formula & space group & case & theory & remark & theoretical band gap [eV] & measured \\
\hline
ordered InGa$_{0.5}$Al$_{0.5}$Sb$_{0.5}$As$_{2.5}$ & Cm & +3% uniaxial strain along [001] & DFT-HSE06 & - & 0.60 & - \\
ordered Mg$_{0.5}$Zn$_{0.5}$S & P3m1 & - & RS-DDH & - & 4.14 & - \\
Zn$_2$Ru$_3$Si & Cmmm & - & DFT-HSE06 & - & 0.00 & - \\
ordered Zn$_{0.4}$Hg$_{0.6}$Te & I-4m2 & - & r²SCAN0 & - & 1.47 & - \\
YMg$_6$Ca & P-6m2 & - & DFT-PBEsol & - & 0.00 & - \\
TlPtF$_6$ & C2/m & - & rVV10 & doubtful: it relaxed to a cell whose proportions differ from the given one's by over 8% & 0.00 & - \\
BaSr3Li4Sb4 & C2/m & - & GW (G0W0 from r²SCAN) & - & 1.69 & - \\
NiLaCa$_2$Sr & P4/mmm & -2.25% biaxial strain in the (100) plane & DFT-r2SCAN & - & 0.00 & - \\
MnCo$_4$Fe & P6/mmm & - & DFT-r2SCAN & doubtful & 0.00 & - \\
InCa$_3$N & Pm-3m & - & DFT-r2SCAN & - & 0.00 & - \\
GaAgSe$_2$O$_8$ & C2/m & - & DFT (LDA) & - & 1.22 & - \\
RhYSe & F-43m & on the lattice of YRhTe & DFT-PBEsol & - & 0.00 & - \\
NiAs-type BaO & P6$_3$/mmc & +2.4% uniaxial strain along [1-100], other dimensions held & DFT (LDA) & - & 2.37 & unstrained BaO (Fm-3m): band gap = 3.95 eV \\
TaV3Zn2C2 & P3m1 & - & DFT-PBEsol & - & 0.00 & - \\
alpha-GeTe & - & +2% uniaxial strain along [11-20] & DFT-HSE06 & - & 0.64 & unstrained GeTe (R3m): optical gap = 0.8 eV (crystalline, approximate absorption edge, probably Burstein-shifted above the true gap) \\
Pb6HfO8 & Fm-3m & - & GW (G0W0 from r²SCAN) & - & 0.36 & - \\